Simulation summary

With HSE06@PBE, we obtain for ZrSSe in #160 (same cell size and shape as SnSSe) a calculated smallest valence-to-conduction band gap at the same k-point of 1.167 eV.
Calculations on Cd4ZnHgTe6 in #6 ([010] axis strained uniaxially by +2.25%) with GGA-PBEsol yield a calculated smallest valence-to-conduction band gap at the same k-point of 0.331 eV.
With HSEsol, we obtain for PbSc2ZrO6 in #155 (external pressure of 16 GPa) a calculated smallest valence-to-conduction band gap at the same k-point of 3.046 eV.
With GW (G₀W₀@PBE), we obtain for Al3PAs2 in #156 a calculated smallest valence-to-conduction band gap at the same k-point of 2.865 eV.
Calculations on WMoO6 in Pm (-3% biaxial strain in the (001) plane) with PBE0@PBE yield a calculated smallest valence-to-conduction band gap at the same k-point of 4.116 eV.
With HSE06@PBE, we obtain for ordered ZnTe0.75S0.25 in #8 ([010] axis strained uniaxially by +2%) a calculated smallest valence-to-conduction band gap at the same k-point of 1.436 eV.
With r2SCAN0, we obtain for InSc3O6 in Cm a calculated smallest valence-to-conduction band gap at the same k-point of 6.346 eV.
With HSE06@PBE, we obtain for ordered In0.25Ga0.25Al0.5N in #6 (under biaxial strain of +2.4% in the (010) plane) a calculated smallest valence-to-conduction band gap at the same k-point of 2.462 eV.
Calculations on ordered ZnS0.5Se0.5 in #115 (under biaxial strain of +2% in the (001) plane) with revPBE yield a calculated smallest valence-to-conduction band gap at the same k-point of 1.504 eV.
With RPBE, we obtain for ScLuO3 in P-3m1 a calculated smallest valence-to-conduction band gap at the same k-point of 3.996 eV.
Calculations on Mo4SSe7 in Pm (+1.5% biaxial strain in the (001) plane) with r2SCAN+D3(BJ) yield a calculated smallest valence-to-conduction band gap at the same k-point of 1.226 eV.
Calculations on Y2GeSiO7 in #8 (uniaxial strain ∥ [001]: +2%, transverse dimensions constant) with r²SCAN yield a calculated smallest valence-to-conduction band gap at the same k-point of 5.136 eV.
Calculations on Ba2ZrSnO6 in #123 (under biaxial strain of +0.5% in the (001) plane) with PW91 yield a calculated smallest valence-to-conduction band gap at the same k-point of 2.447 eV. Measurements on unstrained BaZr0.5Sn0.5O3 (alloy, Pm-3m) find a band gap of 4.2 eV (UV-vis diffuse reflectance at room temperature).
Calculations on ordered InSb0.75P0.25 in #215 (same cell size and shape as In4As3P) with r²SCAN yield a calculated smallest valence-to-conduction band gap at the same k-point of 0.757 eV.
With HSE03, we obtain for ZrPtS4 in #10 ([010] axis strained uniaxially by -1.5%) a calculated smallest valence-to-conduction band gap at the same k-point of 1.455 eV.
Calculations on KLaHf2O6 in #25 with HSE yield a calculated smallest valence-to-conduction band gap at the same k-point of 5.369 eV.
With GGA-PBEsol, we obtain for ordered In0.75Al0.25Sb in #25 (remark: doubtful: the gap is so narrow that the bands may be crossed or inverted) a calculated smallest valence-to-conduction band gap at the same k-point of 0.052 eV.
With GW (G₀W₀@PBE), we obtain for zinc-blende ZnS in F-43m (+3.6% shear strain between [001] and [110]) a calculated smallest valence-to-conduction band gap at the same k-point of 3.250 eV. Measurements on unstrained ZnS (sphalerite, F-43m) find a band gap of 3.6 eV.
With HSE, we obtain for GeSi11 in Pmm2 (+2% uniaxial strain along [010]) a calculated smallest valence-to-conduction band gap at the same k-point of 1.002 eV.
Calculations on SiC in #156 with HSE06@PBE yield a calculated smallest valence-to-conduction band gap at the same k-point of 3.936 eV. Experimentally, SiC (cubic, F-43m) has a smallest direct gap of 6.0 eV (300 K).
With HSE, we obtain for ordered Al0.25Ga0.75N in #215 (same cell size and shape as Sc3AlN4) a calculated smallest valence-to-conduction band gap at the same k-point of 2.160 eV. Experiment gives Al0.25Ga0.75N (alloy, P63mc) a band gap of 3.95 eV (film, 106 nm, 300 K, spectroscopic ellipsometry).
Calculations on ordered Mg0.5Zn0.5O in #160 with GGA-PBEsol yield a calculated smallest valence-to-conduction band gap at the same k-point of 1.599 eV. Experimentally, Mg0.5Zn0.5O (alloy, P63mc) has a band gap of 4.5 eV (film).
Calculations on Mg2PCl in R3m (+2.4% biaxial strain in the (0001) plane) with HSE06@PBE yield a calculated smallest valence-to-conduction band gap at the same k-point of 1.034 eV.
With HSE06@PBE, we obtain for Sr2ZrSnO6 in I4/m a calculated smallest valence-to-conduction band gap at the same k-point of 6.062 eV.